DFT results

GaIBr (C2/m, monoclinic) by LDA -> mean atomic volume 33.5 Å³/atom
hexagonal lanthanum sesquioxide (P-3m1, trigonal), uniaxial strain ε = -0.75% along [1-100] by HSE06 -> mean atomic volume 16.3 Å³/atom [experimental value: unstrained La2O3 (Ia-3): volume = 18.62 Å³/atom (diffraction)]
BaAg2Ge2 (I4/mmm, tetragonal) by MACE-MPA-0 (machine-learned potential) -> mean atomic volume 23.6 Å³/atom [experimental value: volume = 22.42 Å³/atom (diffraction)]
Zr2Rh2BiSb (P-4m2, tetragonal) by PET-OMat-S (machine-learned potential) -> mean atomic volume 21.7 Å³/atom
V4CN3 (Pmm2, orthorhombic) by PBEsol -> mean atomic volume 8.5 Å³/atom
Sr2WO5 (C2/c, monoclinic), under biaxial strain of +1.2% in the (001) plane by HSE06 -> mean atomic volume 15.0 Å³/atom
Y2Sc2AlN5 (R3m, rhombohedral), uniaxial strain ε = +1% along [1-100] by CAM-B3LYP+SOC -> mean atomic volume 12.1 Å³/atom
WIrRh2 (Cmcm) by PBEsol -> mean atomic volume 14.0 Å³/atom
W2N (ditungsten nitride) (P63/mmc, hexagonal), under biaxial strain of -0.8% in the (0001) plane by OFR2 -> mean atomic volume 11.9 Å³/atom
HfPtGe (P-62m) by PET-MAD-S 1.6 (machine-learned potential) -> mean atomic volume 17.0 Å³/atom
ordered Sr0.5Ca0.5O2 (C2, monoclinic), under biaxial strain of +3% in the (001) plane by PET-OMat-S (machine-learned potential) -> mean atomic volume 14.8 Å³/atom
Sc2Mn2Ni3Ru (Fmmm, orthorhombic) by HSE06 -> mean atomic volume 14.7 Å³/atom
Ba2H3I (P-3m1, trigonal) by LDA -> mean atomic volume 21.8 Å³/atom
Mo2PtCu (Pmm2, orthorhombic) by r²SCAN -> mean atomic volume 14.5 Å³/atom
ordered In0.8Al0.2Sb (R3m, rhombohedral) by HISS -> mean atomic volume 33.2 Å³/atom
Fe2CrCSn (P4/mmm, tetragonal), uniaxial strain ε = +3% along [001] by HSE06 (remark: doubtful) -> mean atomic volume 14.5 Å³/atom
HfPdAgAl (F-43m, cubic), under 5 GPa pressure by LDA -> mean atomic volume 15.7 Å³/atom
Mg3N2 (trimagnesium dinitride) (P63/mmc, hexagonal) by SCAN+rVV10 -> mean atomic volume 12.4 Å³/atom
W2NbIr (Ama2, orthorhombic) by GAM -> mean atomic volume 16.0 Å³/atom
PdNi2InSb (P3m1, trigonal), under 10 GPa pressure by mBEEF -> mean atomic volume 15.1 Å³/atom
LaTiPt2Zn (I-4m2), +1.5% biaxial strain in the (100) plane by SevenNet-l3i5 (machine-learned potential) -> mean atomic volume 20.1 Å³/atom
MoRu4Co (R3, rhombohedral) by r²SCAN -> mean atomic volume 13.3 Å³/atom
Pt4NiAu (P4/mmm, tetragonal) by r2SCAN-L -> mean atomic volume 15.3 Å³/atom
B3As2Sb (P3m1, trigonal) by r²SCAN -> mean atomic volume 15.2 Å³/atom
K2NaAlF6 (dipotassium sodium aluminum hexafluoride) (Fm-3m, cubic) by PBEsol -> mean atomic volume 13.4 Å³/atom [experimental value: volume = 13.36 Å³/atom (diffraction)]
AgGaSiSe4 (I-4, tetragonal) by PBEsol -> mean atomic volume 23.8 Å³/atom
ScTe (scandium monotelluride) (P63/mmc, hexagonal), under biaxial strain of +1.6% in the (0001) plane by HSE06 -> mean atomic volume 25.3 Å³/atom [experimental value: unstrained ScTe (P63/mmc): volume = 24.71 Å³/atom (293 K, diffraction)]
ZrTiAg (I4mm, tetragonal) by HSE06 -> mean atomic volume 19.2 Å³/atom
vanadium aluminium carbide MAX phase, uniaxial strain ε = +4.5% along [1-100] by HISS -> mean atomic volume 11.6 Å³/atom
Zn2SnSiBiAs3 (P1, triclinic) by HISS+SOC -> mean atomic volume 25.1 Å³/atom
Cs2PbSb2 (Ibam) by HSE06 -> mean atomic volume 49.7 Å³/atom
CuHg2GaSe3S (Cm, monoclinic) by LDA -> mean atomic volume 23.5 Å³/atom